DFT results

Pd₉Au₂Bi₄ [P-3m1] by r²SCAN → electric field gradient (EFG) Vzz at gold nuclei -7.81 ×10²¹ V/m², ηQ(Au) 0.00, magnitude of CQ(Au) 103 MHz, highest-frequency Au NQR line 51.6 MHz
Sc₂NiAuC [P4/mmm] by r²SCAN → electric field gradient (EFG) Vzz at gold nuclei -7.54 ×10²¹ V/m², ηQ(Au) 0.00, magnitude of CQ(Au) 99.8 MHz, highest-frequency Au NQR line 49.9 MHz
Ba₂CaPdO₆ [Fm-3m] by r²SCAN → Dsw 759 meV Å², Aex 4.2 pJ/m
Nb8Ir [Fmmm], 193Ir Mössbauer spectrum by r²SCAN → Ir Mössbauer ΔEQ -1.00 mm/s, electric field gradient (EFG) Vzz at iridium nuclei -5.99 ×10²¹ V/m², ηQ(Ir) 0.69
monoclinic barium magnesium disilicate, antisite Si on the Mg sublattice by r²SCAN with HSE06 band edges (remark: further charges may be stable) → (0/2-) thermodynamic transition level above the valence band edge 6.23 eV, (0/2-) thermodynamic transition level below the conduction band edge 0.02 eV
SrInAs [Pnma] by HSE06 + spin-orbit coupling → intrinsic Seebeck coefficient at 900 K 1 μV/K
Ba2Zn2Sb2O [P63/mmc], holes by HSE06 + spin-orbit coupling → maximum power factor divided by relaxation time at 300 K 2.7 ×10¹⁰ W/(m K² s), maximum power factor divided by relaxation time at 600 K 8.5 ×10¹⁰ W/(m K² s), maximum power factor divided by relaxation time at 900 K 16 ×10¹⁰ W/(m K² s)
Hf3MnIr2 [Cmmm] by r²SCAN → electric field gradient (EFG) Vzz at iridium nuclei 8.89 ×10²¹ V/m², ηQ(Ir) 0.04
cobalt niobate [Pbcn] by LDA → lattice constant a 13.581 angstrom, b lattice parameter 5.501 angstrom, lattice constant c 4.952 angstrom [lab value: a = 14.148, b = 5.712, c = 5.045 Å (diffraction, on the paper's own axes)]
Bi₂In₂Se₅ [P-3m1] by r²SCAN + spin-orbit coupling (remark: The undoped crystal's own electrons and holes change the coefficient by 10 μV/K or more up to 10²⁰ per cm³ at 300 K, up to 10²¹ at 600 K and up to 10²¹ at 900 K, and the second set's often at heavier doping and lower temperature too. Those values, of which some even have their sign reversed, hang on the overlap, and on giving electrons and holes the same relaxation time. r2SCAN can close a real gap. HSE06 gives these bands no gap) → intrinsic Seebeck coefficient at 600 K 4 μV/K, intrinsic Seebeck coefficient at 900 K -3 μV/K
Fe₂PtGa [P4/mmm] by r²SCAN → electric field gradient (EFG) Vzz at platinum nuclei -18.0 ×10²¹ V/m², ηQ(Pt) 0.00
V₃Mo₂Cr₂ [C2/m] by r²SCAN + spin-orbit coupling → Cr orbital moment for magnetization along the b axis -0.012 Bohr magnetons, orbital magnetic moment of molybdenum with spins along [−0.68 0 1] -0.004 Bohr magnetons, orbital magnetic moment of chromium with spins along [−0.68 0 1] -0.012 Bohr magnetons
ZnAs(010) [Pbca]/InGaSb₂(100) [P-4m2] [zincblende (110)] heterostructure by r²SCAN+rVV10 with HSE06 band edges → ΔEv (ZnAs relative to InGaSb₂) -0.34 eV, ΔEc (ZnAs relative to InGaSb₂) 0.49 eV
SrPt4Si4 [I422] by r²SCAN → electric field gradient (EFG) Vzz at platinum nuclei 29.3 ×10²¹ V/m², ηQ(Pt) 0.32
La₄RhSn [P2₁/m], 119Sn Mössbauer spectrum by r²SCAN → Sn Mössbauer ΔEQ 0.71 mm/s, electric field gradient (EFG) Vzz at tin nuclei -7.97 ×10²¹ V/m², ηQ(Sn) 0.71
double perovskite Ca₂FeMoO₆ by r²SCAN+U → net spin moment 0.40 μB/atom [lab value: net moment = 0.36 μB/atom (give or take 0.1, with Fe on 4% of the Mo sites, at 5 K, by SQUID magnetometry, on a polycrystal)]
CuNi₂TeO₆ [P1] by r²SCAN+U → square root of the per-axis mean-square displacement (MSD) of Cu at 298 K 0.073 angstrom, square root of the per-axis mean-square displacement (MSD) of Ni at 298 K 0.068 angstrom, square root of the per-axis mean-square displacement (MSD) of Te at 298 K 0.054 angstrom, square root of the per-axis mean-square displacement (MSD) of O at 298 K 0.074 angstrom
ordered ZnGe₀.₅Si₀.₅N₂ [I-4], antisite Ge on the Si sublattice, at the chemical potentials of the host's decomposition phases by r²SCAN with HSE06 band edges → formation energy for EF in the middle of the band gap 0.07 eV
La₂AgO [Cmcm] by r²SCAN → Fermi-level density of states 0.67 per eV per atom, bare Sommerfeld coefficient 6.32 mJ/(mol K²)
Ge₂Sb₂Se₅ [P-3m1], free holes by HSE06 + spin-orbit coupling → S (600 K, doping 1e+21 cm⁻³) 87 μV/K
MnNi₆Al [P4/mmm] by r²SCAN + spin-orbit coupling → Mn orbital moment for magnetization along the c axis 0.013 Bohr magnetons, orbital moment μL of Mn for spins parallel to the a axis 0.014 Bohr magnetons
Ag₃Au₄Ga [I4/mmm], 197Au Mössbauer spectrum by r²SCAN → Au Mössbauer ΔEQ -0.72 mm/s, electric field gradient (EFG) Vzz at gold nuclei -6.10 ×10²¹ V/m², ηQ(Au) 0.86
Sr₂PdAu [P2₁/m] by r²SCAN → electric field gradient (EFG) Vzz at gold nuclei 18.3 ×10²¹ V/m², ηQ(Au) 0.44
ordered Mg₀.₂₅Hg₀.₇₅Br₂ [R-3m] by r²SCAN+rVV10 → electric field gradient (EFG) Vzz at mercury nuclei 3.15 ×10²¹ V/m², ηQ(Hg) 0.12
YFeCoGe₂ [I-4m2] by r²SCAN → plasma frequency ωp 1.51 eV, root-mean-square Fermi velocity 2.31 ×10⁵ m/s, ρλ 55.0 ×10⁻¹⁶ Ω m², minimum plasma energy ħω_p 1.34 eV, ħω_p (max) 1.80 eV, ρλ product along the best axis 42.5 ×10⁻¹⁶ Ω m²
Ta₂Fe₃Sn [P6₃/mmc] by r²SCAN + spin-orbit coupling → Ta orbital moment for magnetization along the c axis 0.012 Bohr magnetons, orbital moment μL of Ta for spins parallel to the a axis -0.019 Bohr magnetons
NbMnCoIr [Pmmm], 193Ir Mössbauer spectrum by r²SCAN → Ir Mössbauer ΔEQ 2.28 mm/s, electric field gradient (EFG) Vzz at iridium nuclei 13.9 ×10²¹ V/m², ηQ(Ir) 0.61
SrHfSi₃O₉ [P-6c2], Gd at the Sr position, in the growth environment that most promotes this defect by r²SCAN with HSE06 band edges → formation energy at the VBM for charge state +1 -2.98 eV, formation energy at the VBM for charge state 0 2.22 eV
La₂AuAl₇ [P-4m2] by r²SCAN → electric field gradient (EFG) Vzz at gold nuclei -13.4 ×10²¹ V/m², ηQ(Au) 0.00
Fe6Ga2Al [C2/m] by r²SCAN + spin-orbit coupling → orbital magnetic moment of gallium with spins along [−0.23 0 1] -0.002 Bohr magnetons, orbital magnetic moment of aluminum with spins along [−0.23 0 1] -0.002 Bohr magnetons, Ga orbital moment for magnetization along the b axis -0.003 Bohr magnetons, Al orbital moment for magnetization along the b axis -0.002 Bohr magnetons
SrFe2O4 [P21/m] by r²SCAN → paramagnetic Curie temperature θp -444 K
Mn3Ni4Zn [R-3m] by r²SCAN + spin-orbit coupling → MAE per unit volume -0.12 MJ/m³, E_MCA -0.010 meV per magnetic atom